DFT results

Calculations on Au2S (Pn-3m) with DFT-r2SCAN yield a bulk modulus K of 78 GPa. In experiments on it, the bulk modulus is 18.6 GPa (cubic cuprite-type, powder, 300 K, diamond-anvil cell synchrotron XRD).
With DFT-r2SCAN, we obtain for trigonal CaYCu2Si2 (No. 164) a bulk modulus K of 83 GPa.